## trigonal CMoTi [P3m1], (11-20) surface plane, t_film = 6.0 Å
PET-OMat-S (machine-learned potential) results
surface energy: 3.03 J/m²

## orthorhombic CO4Si [C2221], neutral interstitial O (O(i)), 24-atom host supercell, chemical potentials taken from the elemental phases
PW91 results
remark: doubtful: it includes the strain energy of another functional's geometry
defect formation energy: 2.14 eV

## K2Sn2CTe [P3m1]
DFT (LDA) results
density of states within about 0.2 eV of the Fermi level: 0.754 states/eV per atom

## orthorhombic Cd3SSeTe [Imm2], (100) surface plane, t_film = 8.9 Å
PBEsol+D3(BJ) results
ionization potential: 5.50 eV

## tetragonal NbP (niobium monophosphide) [I41md], neutral missing Nb atom (VNb), P-rich case, periodic cell with 36 atoms
PET-OMAD-S (machine-learned potential) results
defect formation energy: 1.69 eV

## Bi4O4TeSe [Cmmm]
r2SCAN+D4 results
energy of mixing from Bi2O2Se and Bi2O2Te in the I4/mmm structure: 8.415 meV/atom

## cubic gallium mononitride, (110) surface plane, t_film = 8.0 Å
Tersoff (force field) results
surface energy: 2.06 J/m²

## rhombohedral C2PTa3 [R32]
PET-OMAD-S (machine-learned potential) results
shear modulus (Hill average): 105.9 GPa
Young's modulus (Hill average): 277.2 GPa
highest zone-centre vibration of the computed cell: 480.3 cm⁻¹
energy of mixing from TaP and TaC in the P-6m2 structure: 183.7 meV/atom

## double perovskite strontium nickel molybdate [I4/m]
MACE-MPA-0 (machine-learned potential) results
remark: not the ground state
volume: 12.7 Å³ per atom
measured: volume 12.16 Å³/atom (diffraction)

## monoclinic ordered BiI0.75Br0.25 [Cm]
PBE+D3(BJ) results
remark: doubtful
mean electronic relative permittivity: 10.65
long-wavelength refractive index (mean over directions): 3.264

## orthorhombic BaNa3P3Sr2 [Amm2]
PBE+D3 results
energy of formation: -0.87 eV per atom

## L10 FePt, neutral H interstitial (H(i)), Pt-rich case, periodic cell with 32 atoms
DFT-PBEsol results
remark: not the ground state
defect formation energy: 0.27 eV

## orthorhombic CoFeMnNi [Pmm2]
DFT-PBEsol results
lattice constant a: 2.437 Å
lattice constant b: 3.474 Å
lattice constant c: 4.886 Å
density: 9.169 g/cm³
mean distance to the nearest neighbour: 2.396 Å
shortest distance between two atoms: 2.383 Å

## CuO [P42/mmc], (101) surface, 10.2 Å film
rev-vdW-DF2 results
remark: doubtful: it includes the strain energy of another functional's geometry
surface energy: 0.85 J/m²

## SnSiGe2 [R3m], neutral O interstitial, 32-atom cell, from the pure elements
DFT (LDA) results
remark: doubtful: it includes the strain energy of another functional's geometry
defect formation energy: -2.90 eV

## rhombohedral CoNiSi4 [R-3m], (11-20) surface plane, t_film = 3.8 Å
DFT-PBEsol results
work function: 4.72 eV

## monoclinic ordered SnS1.5Se0.5 [C2/m], two-dimensional crystal, layer count 1
PBE+D3(BJ) results
computed smallest direct gap: 0.988 eV

## monoclinic ordered Hf0.75Zr0.25S2 [P2/m], two-dimensional crystal, layer count 2
HSE06@PBE results
computed smallest direct gap: 2.033 eV

## hexagonal BiCu [P63/mmc], (11-20) surface plane, t_film = 6.6 Å
DFT-r2SCAN results
remark: doubtful
density of states within about 0.2 eV of the Fermi level: 0.548 states/eV per atom

## fcc copper, (001) surface plane, t_film = 3.6 Å
DFT-PBEsol results
mean distance to the nearest neighbour: 2.468 Å
distance between the film's outermost nuclei: 1.699 Å
shortest distance between two atoms: 2.468 Å

## SnSiO4 [C2221], Bi substituting for Sn, 1 in 4
DFT-r2SCAN results
net spin moment of the cell: 1 μB
largest spin moment on one atom: 0.253 μB

## orthorhombic ordered Mg0.5Zn0.5O [Pmc21], (010) surface plane, t_film = 11.2 Å
DFT-PBEsol results
electron affinity: 3.46 eV

## trigonal MoP (molybdenum monophosphide) [P3m1], neutral missing P atom (VP), (0001)-oriented, in-plane biaxial strain of +1.2%, supercell size 36 atoms
DFT-PBEsol results
mean outward shift of the defect site's first shell of neighbours: 0.013 Å
largest shift of a host atom: 0.061 Å

## rhombohedral ordered GaSe0.5S0.5 [R3m], two-dimensional crystal, layer count 2
HSE06@PBE results
remark: doubtful
electron affinity: 3.43 eV